Within GGA-PBE, CrMoF6 [R-3] is found to have a net magnetic moment μ of 0.0 μB/atom.
VSe2I2 [C2/m] was studied in r²SCAN+rVV10, where its ΔH_f equals -0.5 eV per atom.
Within r²SCAN+rVV10, ZnIn2S4 (zinc indium sulfide) [I-42d] is found to have a volumetric mass density of 4.46 g cm⁻³, an energy above the lowest-energy combination of other phases of 66 meV atom⁻¹ and a cohesive energy E_c of 3.53 eV per atom. When ZnIn2S4 ((III)a layered polytype, R3m) is measured, the density is 4.42 g/cm³.
Within r²SCAN+U+rVV10, o-lithium manganese(III) oxide is found to have a net magnetic moment μ of 0.0 μB/atom.
Mg(OH)2·H2O [Cc] was studied in r²SCAN+D3, where its ΔH_f equals -1.5 eV per atom.
Within r²SCAN, YCoB4 [Cmmm] is found to have a volumetric mass density of 5.58 g cm⁻³ and an electronic DOS g(E_F) of 0.25 per eV per atom.
Within r²SCAN, Tm2CO [I41/amd] is found to have a ΔH_f of -2.1 eV per atom.
Within r²SCAN, Mn2Rh4PtAlB2 [P4/mbm] is found to have a net magnetic moment μ of 0.0 μB/atom.
Tl3Au4Te3 [P-1] was studied in GGA-PBEsol, where its mean atomic volume equals 28 Å³ per atom.
Within r²SCAN+U, Fe2O3(OH) [C2/m] is found to have a largest atom-resolved magnetic moment of 3.91 Bohr magnetons, a saturation magnetisation μ_0M_s of 0.00 T, an absolute spin polarisation at the Fermi level of 100 % and an energetic preference for ferromagnetism over the lowest-lying alternative ordering of -71 meV per magnetic atom.
MgV6O7 [R3m] was studied in r²SCAN+U, where its mean atomic volume equals 10 Å³ per atom.
CaZn2P2 [P-3m1] was studied in r²SCAN+rVV10, where its net magnetic moment μ equals 0.0 μB/atom.
Within GGA-PBE, CuSiO3 (copper metasilicate) [Pmma] is found to have a mean atomic volume of 14 Å³ per atom. In experiments on CuSiO3 (R-3), the volume is 15.50 Å³/atom (diffraction).
CuSbOS [Pmn21] was studied in HSE06, where its calculated minimum vertical gap between the valence and conduction bands equals 1.90 eV, its volumetric mass density equals 6.12 g cm⁻³ and its energy above the lowest-energy combination of other phases equals 95 meV atom⁻¹.
PdPtI4 [P21] was studied in rev-vdW-DF2, where its volumetric mass density equals 7.02 g cm⁻³ and its energy above the lowest-energy combination of other phases equals 8 meV atom⁻¹.
Os2SbAsTe2 [P21] was studied in HSE06, where its calculated energy gap equals 1.3 eV.
NiAs-type chromium antimonide [P63/mmc] was studied in r²SCANh, where its net magnetic moment μ equals 0.0 μB/atom.
Ba2LaVO6 [Cmc21] was studied in r²SCAN, where its net magnetic moment μ equals 0.0 μB/atom.
OsGa2As6 [P-1] was studied in r²SCAN, where its mean atomic volume equals 20 Å³ per atom.
Within GGA-PBE, MnNiRhSn [F-43m] is found to have a largest atom-resolved magnetic moment of 3.67 Bohr magnetons, a saturation magnetisation μ_0M_s of 0.85 T, an absolute spin polarisation at the Fermi level of 35 % and an energetic preference for ferromagnetism over the lowest-lying alternative ordering of 21 meV per magnetic atom. When MnNiRhSn (L2_1 Heusler, Fm-3m) is measured, the saturation moment per atom is 1.01 μB.
Within r²SCAN+rVV10, Na2V2OS2 [I4/mmm] is found to have a largest atom-resolved magnetic moment of 1.92 Bohr magnetons, a saturation magnetisation μ_0M_s of 0.00 T and an energetic preference for ferromagnetism over the lowest-lying alternative ordering of -390 meV per magnetic atom.
Within r²SCAN, CuAl [P-6m2] is found to have a volumetric mass density of 5.66 g cm⁻³, an energy above the lowest-energy combination of other phases of 101 meV atom⁻¹, a cohesive energy E_c of 3.88 eV per atom and an electronic DOS g(E_F) of 0.21 per eV per atom. In experiments on CuAl (body-centered orthorhombic), the density is 5.13 g/cm³.
CaCu2SiS4 [Pc] was studied in r²SCAN, where its ΔH_f equals -1.0 eV per atom.
Within LDA, YSbO4 [P2/c] is found to have a volumetric mass density of 6.31 g cm⁻³.